A two-dimensional crystal of tin oxide (SnO$_{2}$) (on the lattice of PtO2) was studied in LDA, where its ionization potential (IP) equals 8.90 eV. orthorhombic scandium lead niobium oxide (ScPb$_{2}$NbO$_{6}$) (space group Pmm2, no. 25) (-0.8% uniaxial strain along [010]) was studied in GGA-PBEsol, where its cell volume per atom equals 13.6 Å³/atom. Within GGA-PBE, rhombohedral silver platinum oxide (Ag$_{2}$PtO$_{2}$) (space group R-3m, no. 166) is found to have a mean density of states in a window of roughly ±0.2 eV centred on E$_{F}$ of 0.269 states/eV per atom. tetragonal ordered ZnS$_{0.5}$Se$_{0.5}$ (space group P-4m2, no. 115) was studied in GGA-PBE (remark: doubtful: it includes the strain energy of another functional's geometry), where its ΔE$_{f}$ equals -0.75 eV/atom. monoclinic hafnium tantalum niobium nitride (HfTaNb$_{2}$N$_{4}$) (space group P2/m, no. 10) (at 7.5 GPa) was studied in GGA-PBE, where its mean density of states in a window of roughly ±0.2 eV centred on E$_{F}$ equals 0.393 states/eV per atom. A two-dimensional crystal of SSeSn (-1% biaxial strain in its plane) was studied in CHGNet 0.3.0 (machine-learned potential) (remark: without LO-TO splitting), where its highest-frequency Γ mode without LO–TO splitting equals 243 1/cm. A two-dimensional crystal of hafnium zirconium selenide (HfZr$_{2}$Se$_{6}$) was studied in optB88-vdW, where its electron affinity (EA) equals 5.32 eV. hexagonal Mn-Mo compound Mn$_{2}$Mo (space group P6$_{3}$/mmc, no. 194) was studied in GGA-PBE, where its mean density of states in a window of roughly ±0.4 eV centred on E$_{F}$ equals 1.273 states/eV per atom. Within EAM (force field), cubic Mo-Co-Al compound MoCo$_{2}$Al (space group Fm-3m, no. 225) (-1.5% uniaxial strain along [001]) is found to have a cell volume per atom of 13.7 Å³/atom. anatase HfO$_{2}$ (space group I4$_{1}$/amd, no. 141) was studied in vdW-DF-C09, where its structural energy difference relative to the Pca21 form equals 74.11 meV per atom. Within LDA, orthorhombic Ti-Nb-Al compound TiNbAl$_{4}$ (space group Amm2, no. 38) is found to have a ΔE$_{f}$ of -0.41 eV/atom. rhombohedral ordered InGa$_{0.5}$Al$_{0.5}$O$_{3}$ (space group R3, no. 146) (+2% biaxial strain in the (0001) plane) was studied in r2SCAN+D4, where its electron effective mass m* equals 0.24 mₑ. hexagonal ordered Ta$_{0.25}$Nb$_{0.75}$N (space group P-6m2, no. 187) (+1.5% uniaxial strain along [0001]) was studied in GGA-PBEsol, where its mean ε$_{trans}$ equals -0.263 %. Within MACE-MPA-0 (machine-learned potential), hexagonal AsCl$_{2}$CsSr$_{2}$ (space group P-6m2, no. 187) (+2.25% shear strain between [0001] and [1-100]) is found to have an elastic strain energy of 0.417 meV per atom and a σ$_{shear}$ of 0.164 GPa. orthorhombic GeHfO$_{3}$ (space group Amm2, no. 38) was studied in MACE-MPA-0 (machine-learned potential), where its cell volume per atom equals 14.2 Å³/atom. InGa2P3 (space group Imm2) (-1% biaxial strain in the (001) plane) was studied in GGA-PBEsol, where its length of lattice vector a equals 3.897 angstrom, its cell parameter along the b axis equals 11.71 angstrom, its c-axis length equals 5.648 angstrom, its ρ equals 4.472 g/cm³, its avg. NN distance r$_{NN}$ equals 2.373 angstrom and its d$_{min}$(Ga–first shell) equals 2.343 angstrom. MgGeN2 (space group P3m1) was studied in SevenNet-l3i5 (machine-learned potential), where its G$_{Hill}$ equals 64.61 GPa, its VRH-averaged elastic modulus E equals 167.4 GPa, its stiffness matrix element C11 equals 239.1 GPa, its stiffness matrix element C12 equals 110.5 GPa, its stiffness matrix element C13 equals 70.54 GPa and its stiffness matrix element C33 equals 248.9 GPa. trigonal Ge$_{7}$Si$_{3}$Sn$_{2}$ (space group P3m1, no. 156) was studied in GGA-PBE, where its ΔE$_{f}$ equals 0.08 eV/atom. tetragonal Pt-Rh-Cu-Al compound PtRh$_{3}$CuAl$_{3}$ (space group P4mm, no. 99) was studied in PET-OMat-S (machine-learned potential), where its K$_{0}$ equals 188 GPa. monoclinic InSe (space group C2/m, no. 12) (+3.6% biaxial strain in the (001) plane) was studied in vdW-DF-cx (remark: without LO-TO splitting), where its highest-frequency Γ mode without LO–TO splitting equals 194 1/cm. In experiments on unstrained InSe (gamma (layered), R3m), the highest zone-centre phonon is 227 cm⁻¹ (Raman). A 2D form of Br5ClGeMg was studied in HSE06@PBE, where its calculated energy gap equals 2.81 eV. tetragonal ordered Sr$_{0.5}$Ca$_{0.5}$CdO$_{2}$ (space group P4/mmm, no. 123) was studied in r2SCAN+rVV10, where its mean density of states in a window of roughly ±0.2 eV centred on E$_{F}$ equals 0.071 states/eV per atom. AuAg (space group Imma) was studied in GGA-PBE, where its ρ equals 14.20 g/cm³, its avg. NN distance r$_{NN}$ equals 2.930 angstrom, its length of lattice vector a equals 5.874 angstrom, its cell parameter along the b axis equals 8.267 angstrom and its c-axis length equals 5.875 angstrom. A two-dimensional crystal of tin oxide (SnO) (+2% uniaxial strain along a shortest lattice vector) was studied in GGA-PBE, where its elastic strain energy equals -0.232 meV per atom and its uniaxial stress (tension positive) equals -0.142 N/m.